orthorhombic CoNi₁₄Rh (space group Amm2, no. 38)
functional: r2SCAN
electron occupation of the 3d subshell per cobalt atom: 7.7
occupied Co 3d band centre relative to EF: -3.00 eV
electron occupation of the 3d subshell per nickel atom: 8.8
occupied Ni 3d band centre relative to EF: -2.36 eV
electron occupation of the 4d subshell per rhodium atom: 8.4
occupied Rh 4d band centre relative to EF: -3.44 eV

orthorhombic ScSnF₅ (space group Immm, no. 71)
functional: r2SCAN
E_form: -3.37 eV per atom

tetragonal Cs₄NaAg₃F₁₂ (space group I4/mmm, no. 139)
functional: r2SCAN
hole effective mass in the ab plane: 1.1 m₀

orthorhombic Ni₅PdZn₆ (space group Cmmm, no. 65)
functional: r2SCAN
principal EFG component Vzz at the Pd site: 4.77 ×10²¹ V/m²
EFG asymmetry parameter η at the Pd site: 0.08
magnitude of the Pd quadrupole coupling constant: 76.2 MHz
highest-frequency Pd NQR line: 22.8 MHz

InSnF3 (space group P21/m)
functional: r²SCAN+rVV10
electron occupation of the 5s subshell per indium atom: 1.6
occupied In 5s band center relative to the valence band maximum: -2.51 eV
electron occupation of the 5p subshell per indium atom: 0.7
occupied In 5p band center relative to the valence band maximum: -4.01 eV
electron occupation of the 5s subshell per tin atom: 1.6
occupied Sn 5s band center relative to the valence band maximum: -4.83 eV

orthorhombic FePd₅Al₂ (space group Pbam, no. 55)
functional: r2SCAN
magnetic moment per atom: 0.46 μB/atom

triclinic K₂Fe(SO₄)₂·2H₂O (space group P1̄, no. 2)
functional: r²SCAN+U
avg. Bader charge (K): 0.89 e
avg. Bader charge (Fe): 1.57 e
avg. Bader charge (H): 0.64 e
avg. Bader charge (S): 4.07 e
avg. Bader charge (O): -1.40 e

trigonal bismuth telluride chloride (BiTeCl) (space group P3m1, no. 156)
functional: HSE06
calculated energy band gap: 1.87 eV
observed: BiTeCl (polar hexagonal layered, P63mc): band gap 0.7 eV (optical spectroscopy)

tetragonal La₂TiIr₃P₄ (space group P4̄m2, no. 115)
functional: r2SCAN
lightness in the CIE L*a*b* color space: 72
CIELAB red-green coordinate a*: -2
yellowness (b*): 1
C* value in CIELAB color space: 2

triclinic Hf₃MoMn₈ (space group P1, no. 1)
functional: r2SCAN
volume scaling exponent of the magnetic moment: 1.71
bulk modulus under hydrostatic loading: 91.0 GPa

orthorhombic lanthanum chromium triantimonide (LaCrSb₃) (space group Pbcm, no. 57)
functional: r²SCAN+rVV10
Fermi-level density of states g(EF) in the presence of SOC: 0.43 per eV per atom

RaPuO4(OH)·H2O (space group P-1)
functional: r2SCAN
magnetic moment per atom: 0.00 μB/atom

trigonal K₃Li₂RhF₉ (space group P3̄m1, no. 164)
functional: r²SCAN shifted to the HSE06 gap
long-wavelength refractive index: 1.57
high-frequency relative permittivity: 2.47
real refractive index (589 nm): 1.70
long-wavelength Δn: 0.013
birefringence value (Δn) at λ = 589 nm: 0.150
photon energy at which the direct absorption coefficient reaches 1 μm⁻¹: 2.22 eV

orthorhombic CaAgAuGa₂ (space group Imm2, no. 44)
functional: r2SCAN
Im ε_inter at ħω = 0.5 eV: 35
Im ε_inter at ħω = 0.75 eV: 39
Im ε_inter at ħω = 1 eV: 24
Im ε_inter at ħω = 1.25 eV: 16
Im ε_inter at ħω = 1.5 eV: 18
Im ε_inter at ħω = 2 eV: 20

trigonal SrCaMnF₆ (space group P312, no. 149)
functional: r²SCAN+U
mean local plus induced spin moment per Mn atom: 5 μ_B

trigonal Y₂PIBr (space group P3m1, no. 156)
functional: r²SCAN+rVV10
E_form: -1.90 eV per atom

tetragonal La₂Ni₄Ge₃P (space group P4̄m2, no. 115)
functional: r2SCAN
electron occupation of the 5d subshell per lanthanum atom: 2.3
occupied La 5d band centre relative to EF: -2.97 eV
electron occupation of the 4f subshell per lanthanum atom: 0.2
occupied La 4f band centre relative to EF: -1.96 eV
electron occupation of the 3d subshell per nickel atom: 8.8
occupied Ni 3d band centre relative to EF: -2.06 eV

rhombohedral KTl₂Sc₃F₁₂ (space group R3̄m, no. 166)
functional: r2SCAN
E(VB) − E(VB−1): 0.30 eV

triclinic Mg₄Sb₂O₉ (space group P1̄, no. 2)
functional: r2SCAN
average electron effective mass: 0.45 m₀

orthorhombic indium oxyfluoride (InOF) (space group Fddd, no. 70)
functional: r2SCAN
E_form: -2.30 eV per atom

trigonal K₃InV₂O₈ (space group P3̄m1, no. 164)
functional: r2SCAN
average electron effective mass: 5.80 m₀

tetragonal LaPd₁₅Bi₄ (space group P4/mmm, no. 123)
functional: r2SCAN
lightness in the CIE L*a*b* color space: 82
CIELAB red-green coordinate a*: 2
yellowness (b*): 2
C* value in CIELAB color space: 2

tetragonal Fe₃Pt₄Cu (space group P4/mmm, no. 123)
functional: r2SCAN
magnetic moment per atom: 1.37 μB/atom

tetragonal C₆H₂Ag₂N₂O₄ (space group P4₃, no. 78)
functional: r²SCAN+rVV10
E(VB) − E(VB−1): 0.00 eV

hexagonal Ti₆RhBi₂ (space group P6̄2m, no. 189)
functional: r2SCAN
E_form: -0.30 eV per atom

triclinic Ba₃Nb₂O₂(PO₄)₄ (space group P1̄, no. 2)
functional: r²SCAN with spin–orbit coupling
valence-band spin splitting Δv: 0.00 meV
linear spin-splitting coefficient for holes: 0.00 eV Å
spin-splitting energy ΔE (CB): 0.00 meV
spin-splitting coefficient αCB: 0.00 eV Å

monoclinic LiEu₂IrO₆ (space group P2₁/c, no. 14)
functional: HSE06
calculated energy band gap: 0.89 eV

orthorhombic La₃MgPt₂AuIn₂ (space group Amm2, no. 38)
functional: r2SCAN
Bader volume averaged over La sites: 22.5 Å^3
Bader volume averaged over Mg sites: 7.7 Å^3
Bader volume averaged over Pt sites: 31.8 Å^3
Bader volume averaged over Au sites: 31.8 Å^3
Bader volume averaged over In sites: 24.1 Å^3

tetragonal Co₅PdPt₂ (space group I4/mmm, no. 139)
functional: r2SCAN
shortest Co–Co bond length: 2.61 Å
Co–Pd nearest-neighbor distance: 2.61 Å
Co–Pt nearest-neighbor distance: 2.61 Å

tetragonal Sr₃AlHO₄ (space group I4/mcm, no. 140)
functional: GW (G₀W₀@r²SCAN)
calculated smallest valence-to-conduction band separation at the same k-point: 7.27 eV
VBM quasiparticle weight Z: 0.78
quasiparticle renormalization factor Z at the CBM: 0.85
calculated SOC-corrected band gap: 7.27 eV
calculated smallest same-k valence-to-conduction gap with SOC: 7.27 eV

SrSiF6 (space group R-3m)
functional: r2SCAN
Pugh's ductility index (B/G): 2.24
compressional wave velocity: 5.27 km s⁻¹
transverse sound velocity: 2.79 km s⁻¹
Debye sound velocity vD: 3.11 km s⁻¹
Debye temperature: 409 K
κ_min: 1.2 W/(m·K)

La2YAs3 (space group P-3m1)
functional: r²SCAN+rVV10
lightness in the CIE L*a*b* color space: 64
CIELAB red-green coordinate a*: 3
yellowness (b*): 0.00
C* value in CIELAB color space: 3